* Y2In3Al3 [Pmmm]: MACE-MPA-0 (machine-learned potential) (remark: without LO-TO splitting) top optical phonon 212 cm-1
* Ca4Bi6O13 [Amm2]: r²SCAN (remark: without LO-TO splitting) top optical phonon 670 cm-1
* Nb2 Pd1 S6 [#12]: rVV10 (remark: without LO-TO splitting) top optical phonon 369 cm-1
* Ge1 Si5 [#44], external pressure of 2 GPa: r²SCAN (remark: without LO-TO splitting) top optical phonon 520 cm-1
* TiNiIrAl [F-43m], at 8 GPa: SevenNet-l3i5 (machine-learned potential) (remark: without LO-TO splitting) top optical phonon 277 cm-1
* Zr3ScCd4 [I4mm]: MACE-MPA-0 (machine-learned potential) (remark: without LO-TO splitting) top optical phonon 199 cm-1
* Ba1 Cu1 O2 Se1 Sr1 [#139], +0.5% biaxial strain parallel to (001): PET-MAD-S 1.6 (machine-learned potential) (remark: without LO-TO splitting) top optical phonon 439 cm-1
* stannite-type Cu2CdSiTe4, -1% uniaxial strain parallel to [100]: PET-MAD-S 1.6 (machine-learned potential) (remark: without LO-TO splitting) top optical phonon 345 cm-1
* Ba3 O9 Sn1 Ti2 [#164]: GGA-PBEsol (remark: without LO-TO splitting) top optical phonon 742 cm-1
* Al1 Cu1 Ni1 Zr1 [#216]: r²SCAN (remark: without LO-TO splitting) top optical phonon 280 cm-1
* wurtzite CdS [#186], under uniaxial strain of -2.25% in the [1-100] direction, other dimensions fixed: GGA-PBEsol (remark: without LO-TO splitting) top optical phonon 308 cm-1; vs experiment: CdS (F-43m): highest zone-centre phonon = 246 cm⁻¹ (film, 4.1 nm, 100 K, in situ resonant Raman)
* Al3 In1 Sb4 [#156], +3% biaxial strain parallel to (11-20): r²SCAN (remark: without LO-TO splitting) top optical phonon 306 cm-1
* Br1 Cs1 H1 I1 [#6]: GGA-PBEsol (remark: without LO-TO splitting) top optical phonon 937 cm-1
* Ag1 Ba2 P1 [#160]: GGA-PBEsol (remark: without LO-TO splitting) top optical phonon 201 cm-1
* hexagonal Be3N2: GGA-PBEsol (remark: without LO-TO splitting) top optical phonon 1107 cm-1
* As3 Ga2 In2 Sb1 [#156], +1% biaxial strain parallel to (0001): r²SCAN (remark: without LO-TO splitting) top optical phonon 249 cm-1
* Ba1 In3 Zn1 [#119]: MACE-MPA-0 (machine-learned potential) (remark: without LO-TO splitting) top optical phonon 145 cm-1
* Ge1 Zr1 [#63]: PET-OMAD-S (machine-learned potential) (remark: without LO-TO splitting) top optical phonon 248 cm-1
* delta-TaNO, -4.5% biaxial strain parallel to (001): GGA-PBEsol (remark: without LO-TO splitting) top optical phonon 814 cm-1; vs experiment: unstrained TaNO (P21/c): highest zone-centre phonon = 835 cm⁻¹ (powder, Raman at ambient conditions)
* O2 Sr1 Zn1 [#63]: GGA-PBEsol (remark: without LO-TO splitting) top optical phonon 639 cm-1
* Ag3 S1 Se3 V1 [#160]: LDA (remark: without LO-TO splitting) top optical phonon 397 cm-1
* Br2 Cl2 In2 Pb1 [#12]: rVV10 (remark: without LO-TO splitting) top optical phonon 192 cm-1
* Ni4 Pt1 [#87], -4.5% uniaxial strain parallel to [110]: SevenNet-0 (machine-learned potential) (remark: without LO-TO splitting) top optical phonon 247 cm-1
* KLiS [P-6m2]: GGA-PBEsol (remark: without LO-TO splitting) top optical phonon 408 cm-1
* Hg5 S2 Se3 [#160], at the lattice parameters of Cd5S2Se3: r²SCAN (remark: without LO-TO splitting) top optical phonon 276 cm-1
* Ga3 In1 S1 Te3 [#156], external pressure of 0.5 GPa: MACE-MPA-0+D3(BJ) (machine-learned potential) (remark: without LO-TO splitting) top optical phonon 262 cm-1
* Al1 Ga1 In2 Sb4 [#8]: SevenNet-0 (machine-learned potential) (remark: without LO-TO splitting) top optical phonon 280 cm-1
* Cu1 Ge3 Sr1 [#107], at the lattice parameters of SrPtGe3: HISS (remark: doubtful: differences from other cells or methods may come from unequal k-meshes, smearings or other settings; without LO-TO splitting) top optical phonon 231 cm-1
* SrAsPN4 [Cc], on the lattice of CaAsPN4: GGA-PBEsol (remark: without LO-TO splitting) top optical phonon 1056 cm-1
* C2 Ge3 Sn1 [#8]: GGA-PBEsol (remark: without LO-TO splitting) top optical phonon 1005 cm-1
* Na5 P2 Rb1 [#156]: PET-OMat-S (machine-learned potential) (remark: without LO-TO splitting) top optical phonon 236 cm-1
* β-Bi2Ti4O11, +1% biaxial strain parallel to (001): r²SCAN (remark: without LO-TO splitting) top optical phonon 893 cm-1